DFT results

BaNi4Ga6 (space group P-6m2), neutral vacancy on the Ga sublattice (V_Ga) (12-fold site), supercell of 33 atoms; DFT (r2SCAN); mean outward shift of the defect site's first shell of neighbours -0.025 Å; largest shift of a host atom 0.224 Å
TiCuGeSi (space group P4/nmm); PET-OMat-S (machine-learned potential); shear modulus (Hill average) 73.50 GPa; Young's modulus (Hill average) 183.8 GPa; elastic constant C11 204.6 GPa; elastic constant C12 113.4 GPa; elastic constant C13 77.80 GPa; elastic constant C33 171.9 GPa
(11-20)-oriented Sr2AuN surface (space group R3m), 3.8-Å-thick slab; optB88-vdW; electron affinity 1.4 eV
HfTaCN (space group R-3m); hybrid DFT (HSE06) (remark: doubtful: it includes the strain energy of another functional's geometry); energy of formation -1.2 eV per atom
MoFe4Pt (space group F-43m), Pb substituting for Mo, 1 in 4; r2SCAN+rVV10 (remark: doubtful); density of states within about 0.4 eV of the Fermi level 0.681 states/eV per atom; spin polarisation near the Fermi level -34.31 %; net spin moment of the cell 38.14 μB; largest spin moment on one atom 2.719 μB
Zr6PdTe2 (space group P-62m); DFT (PBEsol); density of states within about 0.2 eV of the Fermi level 0.581 states/eV per atom; shear modulus (Hill average) 58.43 GPa; Young's modulus (Hill average) 151.8 GPa; elastic constant C11 206.5 GPa; elastic constant C12 90.55 GPa; elastic constant C13 91.00 GPa
(100)-oriented BaNi2Ga2 surface (space group I4/mmm), 4.2-Å-thick slab; HSEsol; work function 2.6 eV
Al3In3PAs5 (space group P1); DFT (r2SCAN); hole mass (harmonic mean over directions) 0.244 m_e; energy of mixing from In6PAs5 and Al6PAs5 in the R3 structure 10.57 meV/atom
InGaS3 (space group P61), Cd-on-In substitution (Cd_In), 1 in every 6 substituted; DD-r2SCANH; theoretical widest gap near the Fermi level 2.568 eV; net spin moment of the cell 1 μB; largest spin moment on one atom 0.286 μB [experimental value: undoped InGaS3 (P61): band gap = 2.73 eV (imaging spectroscopic ellipsometry)]
SnTeS4 (space group Pmn21), Bi-on-Te substitution (Bi_Te), 1 in every 4 substituted; SCAN+rVV10 (remark: doubtful: the moment doesn't fit the electron count, so bands are partly filled on this k-mesh); net spin moment of the cell 0.555 μB; largest spin moment on one atom 0.062 μB
LiPtIn2 (space group Fm-3m), neutral vacancy on the Pt sublattice (V_Pt), supercell size: 32 atoms, reference: pure elements; DFT (r2SCAN) (remark: doubtful); defect formation energy 2.4 eV
Y2Ir3GaSi4 (space group C222); r2SCAN+rVV10; density of states within about 0.4 eV of the Fermi level 0.442 states/eV per atom